Q: What does PET-OMat-S (machine-learned potential) give for LuNbO4 (P-4m2)?
A: The lowest Γ-point phonon frequency excluding acoustic modes (imaginary reported as negative) is -168.6 cm⁻¹.

Task: estimate the MACE-MPA-0 (machine-learned potential) result for VF2 (P42/mnm) (+1% biaxial strain in the (001) plane).
Answer: lowest Γ-point phonon frequency excluding acoustic modes (imaginary reported as negative) 75.85 cm⁻¹

Task: estimate the PET-OMAD-S+D3(BJ) (machine-learned potential) result for SiO2 (Fd-3m) (+1% biaxial strain in the (111) plane).
Answer: lowest Γ-point phonon frequency excluding acoustic modes (imaginary reported as negative) -72.48 cm⁻¹

In the lab, unstrained CsCl (Pm-3m) shows an electronic permittivity of 2.63 (290 K). In the lab, unstrained CsCl (cubic, Pm-3m) shows a refractive index of 1.64 (single crystal, at 589 nm, 298 K).
Q: What does DFT (PBEsol) give for alpha-CsCl (biaxial ε$_∥$ = +0.5%, (111) plane)?
A: The lowest Γ-point phonon frequency excluding acoustic modes (imaginary reported as negative) is 89.52 cm⁻¹, the orientationally averaged electronic relative permittivity ε$_r$,∞ is 2.972, the directionally averaged long-wavelength refractive index is 1.724 and the optical anisotropy Δn (n$_e$ − n$_o$) is 0.003.

Q: What does DFT (PBEsol) give for a freestanding sheet of ZrSSe (strained +1% along both in-plane axes)?
A: The lowest Γ-point phonon frequency excluding acoustic modes (imaginary reported as negative) is 114.9 cm⁻¹.

Q: What does MACE-MPA-0 (machine-learned potential) give for Sr2PbHf3O9 (P4/mmm)?
A: The lowest Γ-point phonon frequency excluding acoustic modes (imaginary reported as negative) is -84.68 cm⁻¹.

Q: What does LDA+U give for TiSiO4 (F-43m)?
A: The lowest Γ-point phonon frequency excluding acoustic modes (imaginary reported as negative) is -32.65 cm⁻¹.

Task: estimate the DFT (PBE) result for La$_4$InSnSi$_4$ (P4/m, No. 83).
Answer: lowest Γ-point phonon frequency excluding acoustic modes (imaginary reported as negative) 64.99 cm⁻¹

Task: estimate the DFT (PBEsol) result for ordered Sc$_{0.5}$In$_{0.25}$Al$_{0.25}$N (Pmmm, No. 47) (under 5 GPa pressure) (remark: doubtful).
Answer: lowest Γ-point phonon frequency excluding acoustic modes (imaginary reported as negative) 98.90 cm⁻¹, orientationally averaged electronic relative permittivity ε$_r$,∞ 10.23 and directionally averaged long-wavelength refractive index 3.199

Q: What does DFT (PBEsol) give for rhombohedral GeTe (biaxial ε$_∥$ = -1.5%, (11-20) plane)?
A: The lowest Γ-point phonon frequency excluding acoustic modes (imaginary reported as negative) is 63.19 cm⁻¹.

Task: estimate the PET-MAD-S 1.6+D3(BJ) (machine-learned potential) result for Li2SrHfGe2 (P-62m).
Answer: lowest Γ-point phonon frequency excluding acoustic modes (imaginary reported as negative) 80.35 cm⁻¹

Q: What does DFT-LDA give for dhcp Al (P6$_3$/mmc, No. 194) (under 1.5 GPa pressure)?
A: The lowest Γ-point phonon frequency excluding acoustic modes (imaginary reported as negative) is 84.77 cm⁻¹.

Q: What does EAM (force field) give for CoPt$_2$Cu (P2/m, No. 10)?
A: The lowest Γ-point phonon frequency excluding acoustic modes (imaginary reported as negative) is 71.71 cm⁻¹.

Task: estimate the rVV10 result for InSbSe3 (R3m) (-0.75% biaxial strain in the (0001) plane).
Answer: lowest Γ-point phonon frequency excluding acoustic modes (imaginary reported as negative) 42.81 cm⁻¹

Q: What does PET-OMat-S (machine-learned potential) give for La$_2$Mn$_3$AuSi$_4$ (P-4m2, No. 115)?
A: The lowest Γ-point phonon frequency excluding acoustic modes (imaginary reported as negative) is 81.43 cm⁻¹.

Q: What does EAM (force field) give for L12 AuCu$_3$ (Pm-3m, No. 221) (uniaxial [001] strain of +1%)?
A: The lowest Γ-point phonon frequency excluding acoustic modes (imaginary reported as negative) is 120.0 cm⁻¹.

Q: What does RPBE give for B$_2$Te$_5$ (I4/m, No. 87)?
A: The lowest Γ-point phonon frequency excluding acoustic modes (imaginary reported as negative) is 68.54 cm⁻¹.

Task: estimate the PET-OMat-S (machine-learned potential) result for Ti$_2$Ag (I4/mmm, No. 139) (under 1.5 GPa pressure).
Answer: lowest Γ-point phonon frequency excluding acoustic modes (imaginary reported as negative) 129.7 cm⁻¹

Q: What does DFT (PBEsol) give for MgZr$_2$As$_3$Cl (P4/mmm, No. 123)?
A: The lowest Γ-point phonon frequency excluding acoustic modes (imaginary reported as negative) is 47.66 cm⁻¹.

Q: What does PET-OMat-S (machine-learned potential) give for AlCu (R-3m) (+1.2% uniaxial strain along [0001])?
A: The lowest Γ-point phonon frequency excluding acoustic modes (imaginary reported as negative) is 146.1 cm⁻¹.

Task: estimate the DFT (PBEsol) result for ordered In$_{0.5}$Ga$_{0.5}$P$_{0.5}$As$_{0.5}$ (R3m, No. 160).
Answer: lowest Γ-point phonon frequency excluding acoustic modes (imaginary reported as negative) 54.48 cm⁻¹

In experiments on unstrained K2NaAlF6 (Fm-3m), the refractive index is 1.376 (at 589 nm).
Task: estimate the DFT (PBEsol) result for K2NaAlF6 (Fm-3m) (-1.5% biaxial strain in the (111) plane).
Answer: lowest Γ-point phonon frequency excluding acoustic modes (imaginary reported as negative) 34.75 cm⁻¹, orientationally averaged electronic relative permittivity ε$_r$,∞ 2.036, directionally averaged long-wavelength refractive index 1.427 and optical anisotropy Δn (n$_e$ − n$_o$) 0.000

Task: estimate the MACE-MPA-0 (machine-learned potential) result for a freestanding sheet of WSSe (strained -1.5% along both in-plane axes).
Answer: lowest Γ-point phonon frequency excluding acoustic modes (imaginary reported as negative) 178.1 cm⁻¹

Q: What does PET-OMat-S (machine-learned potential) give for ordered In$_{0.5}$Ga$_{0.5}$P$_{0.5}$Sb$_{0.5}$ (P3m1, No. 156) (using the InGaAsSb cell parameters)?
A: The lowest Γ-point phonon frequency excluding acoustic modes (imaginary reported as negative) is 45.41 cm⁻¹.

Q: What does SevenNet-0 (machine-learned potential) give for NaH6SO6F (R3)?
A: The lowest Γ-point phonon frequency excluding acoustic modes (imaginary reported as negative) is 141.3 cm⁻¹.

Q: What does DFT (PBEsol) give for InAlO$_3$ (R3m, No. 160)?
A: The lowest Γ-point phonon frequency excluding acoustic modes (imaginary reported as negative) is 179.9 cm⁻¹, the orientationally averaged electronic relative permittivity ε$_r$,∞ is 4.011, the directionally averaged long-wavelength refractive index is 2.003 and the optical anisotropy Δn (n$_e$ − n$_o$) is -0.068.

Q: What does DFT (PBEsol) give for AuGaAl (F-43m, No. 216)?
A: The lowest Γ-point phonon frequency excluding acoustic modes (imaginary reported as negative) is 160.3 cm⁻¹.

Q: What does PBEsol+D3(BJ) give for Bi$_2$Te$_2$S (R-3m, No. 166) (biaxial ε$_∥$ = +2.4%, (0001) plane)?
A: The lowest Γ-point phonon frequency excluding acoustic modes (imaginary reported as negative) is 47.20 cm⁻¹.

Task: estimate the PET-OMat-S (machine-learned potential) result for MnO (P4$_2$/mmc, No. 131) (remark: not the ground state).
Answer: lowest Γ-point phonon frequency excluding acoustic modes (imaginary reported as negative) 100.6 cm⁻¹

Task: estimate the DFT (PBEsol) result for ilmenite-type LiNbO$_3$ (biaxial ε$_∥$ = +2.4%, (0001) plane).
Answer: lowest Γ-point phonon frequency excluding acoustic modes (imaginary reported as negative) 131.8 cm⁻¹

When unstrained AlN (P63mc) is measured, the electronic permittivity is 4.6 and the refractive index is 2.15 (at 413.3 nm).
Q: What does DFT (PBE) give for layered hexagonal AlN (P63/mmc) (+1.5% biaxial strain in the (10-10) plane)?
A: The lowest Γ-point phonon frequency excluding acoustic modes (imaginary reported as negative) is 62.05 cm⁻¹, the orientationally averaged electronic relative permittivity ε$_r$,∞ is 4.726 and the directionally averaged long-wavelength refractive index is 2.174.

Task: estimate the PET-OMAD-S (machine-learned potential) result for ordered In$_{0.5}$Ga$_{1.5}$BP$_3$ (P-4m2, No. 115).
Answer: lowest Γ-point phonon frequency excluding acoustic modes (imaginary reported as negative) 51.29 cm⁻¹